Calculated properties

CaRuNiSi2 (space group I-4m2), (100) surface, 5.9 Å film by r2SCAN => nearest-neighbor distance averaged over all atoms 2.448 angstrom, separation of the film's two opposite outermost atomic planes 4.156 angstrom, minimum nearest-neighbour distance 2.254 angstrom
Ni3Fe(110) (space group P4/mmm, No. 123), d_slab = 7.0 Å by optB86b-vdW => work function Φ 4.9 eV
Sr2Cu, slab model of the (110) surface, t ≈ 8 Å, outermost Cu atoms replaced with Pd by PBEsol => work function Φ 2.7 eV
WMo3S3Se5 (space group Pm), Cl substituting for S (site 1 of 3), 1 in 6 by r2SCAN+D3(BJ) => lattice parameter a 5.635 angstrom, length of lattice vector b 3.268 angstrom, length of lattice vector c 12.81 angstrom, mean dopant–neighbour distance over the 3 closest atoms 2.524 angstrom, ΔV_atom/V_atom 0.462 %
Sb2SSeTe (space group Cm, No. 8) by HSE06+D3 => mean atomic volume 28 Å^3/atom
Ni4CuAl3 (space group P4/mmm), (110) surface, 8.1 Å film by r2SCAN => work function Φ 4.8 eV
Cs2ZnSnSe4 (space group I-42m, No. 121) by LDA => harmonic mean of the directional hole effective masses 0.524 mₑ, isotropic shear modulus μ (Hill approximation) 13.94 GPa, E_VRH 35.78 GPa, elastic constant C11 45.66 GPa, elastic constant C12 15.53 GPa, elastic constant C13 10.99 GPa
Ba2In2O5 (space group C2/m, No. 12) by r2SCAN => mean atomic volume 17 Å^3/atom; vs experiment: Ba2In2O5 (Ima2): volume = 16.97 Å³/atom (diffraction)
Y4PdCu2Zn, (11-20) film, about 7 Å thick ({110} on the underlying cubic axes), with Au for the outermost Cu by rev-vdW-DF2 => N(E) within ~0.2 eV of EF 0.850 states/eV per atom
CoAu2Cu3Sn6 (space group P3m1) by HSE06 => N(E) within ~0.4 eV of EF 0.344 states/eV per atom
Ga5N2As2Sb(11-20) (space group R3m, No. 160), d_slab = 7.4 Å by PBEsol => surface energy 0.0 J/m2
TiPd3 (space group I4/mmm) by PBEsol => N(E) within ~0.2 eV of EF 0.541 states/eV per atom, mean Fermi speed 3.458 10⁵ m/s
D03 Fe3Ga (space group Fm-3m, No. 225), W on the Fe site (W_Fe) (next to 4 Fe and 4 Ga), 1/24 substitution by SOGGA11 => N(E) within ~0.4 eV of EF 1.086 states/eV per atom, electron spin polarization in an energy window around EF -9.24 %, cell spin magnetic moment 41.3 μ_B, highest spin magnetic moment among all atomic sites 2.303 μ_B
Zr2CoZn (space group P4/mmm, No. 123), neutral antisite Zn on the Co sublattice (Zn_Co), 32-atom supercell, referenced to the pure elements by PET-OMat-S (machine-learned potential) => ΔEf 0.2 eV
Rb2SrZn2Se3S (space group Cm, No. 8) by r2SCAN => mean atomic volume 29 Å^3/atom
W3Mo3Al2(10-10) (space group R32, No. 155), d_slab = 8.1 Å by PET-MAD-S 1.6 (machine-learned potential) => surface energy 3.1 J/m2
Sc4Ir3Ag (space group R-3m, No. 166) by PET-OMat-S (machine-learned potential) => lowest ω_opt(Γ) (< 0 if imaginary) 78.99 cm⁻¹
MnAu4Al2 (space group I4/mmm, No. 139), neutral Al-site vacancy (V_Al), supercell of 28 atoms by PBEsol => average displacement of first-nearest-neighbor atoms away from the defect site -0.038 angstrom, max. displacement of host atoms 0.053 angstrom
NaH3O2 (space group Pbca), sheet, 1 layer by MS1 => valence band maximum below the vacuum level 5.8 eV
Pb4SnSe2Te3 (space group C2/m, No. 12) by PBEsol (remark: doubtful: it relaxed to a cell whose proportions differ from the given one's by over 8%) => bulk modulus B0 48 GPa
orthorhombic LaYO3(001) (space group Pnma, No. 62), d_slab = 11.7 Å by r2SCAN+D3(BJ)-ATM => valence band maximum below the vacuum level 5.0 eV
Y2ScIn3Se6 (space group C2/m, No. 12) by MS1 => harmonic mean of the directional hole effective masses 0.225 mₑ
BaI4(100) (space group P-1, No. 2), d_slab = 23.0 Å by optB88-vdW => E_vac − E_CBM 4.3 eV
paramelaconite (Cu4O3), C on the O site (C_O) (site 1 of 2), 1/12 substitution by EV93 => N(E) within ~0.4 eV of EF 0.265 states/eV per atom, electron spin polarization in an energy window around EF 0.56 %, cell spin magnetic moment 3.436 μ_B, highest spin magnetic moment among all atomic sites 0.472 μ_B
HfV3O8 (space group Cm, No. 8), neutral vanadium-site vacancy (v_V) (site 1 of 3), supercell of 36 atoms by r2SCAN => N(E) within ~0.4 eV of EF 0.093 states/eV per atom, electron spin polarization in an energy window around EF 78.73 %, cell spin magnetic moment 4 μ_B, highest spin magnetic moment among all atomic sites 0.845 μ_B
U2Ir2Tl (space group P4/mbm, No. 127) by HISS => net magnetic moment μ 0.8 Bohr magnetons per atom
Sc2CoSi2(100) (space group P4/mbm, No. 127), d_slab = 12.2 Å by r2SCAN+rVV10 => N(E) within ~0.2 eV of EF 0.666 states/eV per atom
chalcopyrite AgAlS2 by DSH => theoretical band gap Eg 3.7 eV; vs experiment: band gap = 3.19 eV (the energy of the direct band-edge exciton, at 300 K, by thermoreflectance spectroscopy, on a single crystal)
W2SeTe3 (space group P-3m1), neutral H interstitial, 48-atom cell by mBEEF => theoretical maximum gap around the Fermi energy 0.337 eV, theoretical HOMO-LUMO energy gap ΔEHL 0.000 eV
Y8As3Te4Se (space group R-3m, No. 166), neutral Te self-interstitial (Te_i), 32-atom supercell, referenced to the pure elements by r2SCAN => ΔEf 2.9 eV
Zr5Al2Sb (space group Fmmm, No. 69), neutral Zr-site vacancy (V_Zr) (14-fold site), 32-atom supercell, referenced to the pure elements by HSE06 (remark: doubtful: it includes the strain energy of another functional's geometry) => ΔEf 2.6 eV
Cd4FeOTe2Se2 (space group C2, No. 5) by SCAN+rVV10 (remark: doubtful: the run may have ended in a false, metastable or unconverged electronic or spin state) => N(E) within ~0.4 eV of EF 0.126 states/eV per atom, electron spin polarization in an energy window around EF -82.84 %